Simulation summary

compound & symmetry & system & functional & remark & volume per atom [A^3/atom] & experiment \\
\hline
InHf3N & Pm-3m, cubic & - & MACE-MPA-0 (machine-learned potential) & - & 17.7 & - \\
AlCuNi2 & I4/mmm, tetragonal & biaxially strained by -0.5% in the (001) plane & mBEEF & - & 11.1 & - \\
InGaAl2Sb4 & P-42m & - & PET-OMat-S+D3(BJ) (machine-learned potential) & - & 30.4 & - \\
GaZnTiAl & Pmmm, orthorhombic & - & HSEsol & - & 14.6 & - \\
Mg2Nb2S7 & C2/m & - & MS1 & - & 25.1 & - \\
AlCdAsSe & R3m, rhombohedral & - & PBEsol & - & 25.2 & - \\
HfNa2Br2I4 & C2/m, monoclinic & - & HSE06 & - & 40.8 & - \\
ordered GaP0.8Sb0.2 & R3m, rhombohedral & - & PET-MAD-S 1.6 (machine-learned potential) & - & 21.8 & - \\
In2ZnZr3 & P4/mmm, tetragonal & - & PET-OMat-S (machine-learned potential) & - & 21.0 & - \\
ZnHgCdSnS4 & Pm, monoclinic & - & BEEF-vdW & - & 28.5 & - \\
W3Se2Te4 & P3m1, trigonal & - & r²SCAN+rVV10 & - & 24.6 & - \\
ordered Mg0.75Hg0.25Se & Pm-3m, cubic & - & PBEsol & - & 21.1 & - \\
Ca2RbCsAs2 & P4mm, tetragonal & - & LDA & - & 33.2 & - \\
Th3S3H3IBr2 & Cm & - & rVV10 & - & 24.2 & - \\
MgTe & R3m, rhombohedral & - & r2SCAN & - & 33.7 & MgTe (P63mc): volume = 32.42 Å³/atom (diffraction) \\
NiTaP & P-6m2, hexagonal & - & PET-OMat-S (machine-learned potential) & - & 13.5 & - \\
In2Al2PAsSb2 & Fmm2, orthorhombic & +2% uniaxial deformation along [100] & HSEsol & - & 27.5 & - \\
Sn2Pd2La & C2/m, monoclinic & - & r2SCAN & - & 23.1 & - \\
WCuAl & P4/nmm & - & r2SCAN & - & 14.2 & - \\
Zr2Ge & P4/nmm, tetragonal & - & LDA & - & 19.0 & - \\
Sc2Se2Te & Immm, orthorhombic & - & HISS & - & 27.0 & - \\
Al2S3 & C2/m, monoclinic & - & TM & - & 17.5 & - \\
SbSBr & C2/m, monoclinic & under 2 GPa pressure & HSE06+D3 & - & 25.2 & SbSBr (Pnma) at ambient pressure: volume = 26.75 Å³/atom (diffraction) \\
CrPbF6 & R-3, rhombohedral & - & r2SCAN & doubtful: the cell isn't fully relaxed & 14.6 & - \\
Cd2Ru & I4/mcm, tetragonal & - & HSE06 & - & 19.1 & - \\
ScFe & Pm-3m & - & MACE-MPA-0 (machine-learned potential) & - & 15.6 & - \\
AlPt6Zr & P4/mmm, tetragonal & - & r2SCAN & - & 15.5 & - \\
SiO2 & Ibam, orthorhombic & - & r²SCAN+D3(BJ)-ATM & - & 12.7 & SiO2 (P3221): volume = 12.57 Å³/atom (diffraction) \\
Zn2MgO3 & P3m1, trigonal & biaxially strained by +1.5% in the (0001) plane & rigid-ion Morse (force field) & - & 12.0 & - \\
SnCdPb2S4 & R-3m, rhombohedral & - & r2SCAN & - & 24.4 & - \\
Al4N3P & Cm, monoclinic & - & HSE06 & - & 12.5 & - \\
Ga2Mn & P4/mmm, tetragonal & - & HSE06 & doubtful & 18.4 & - \\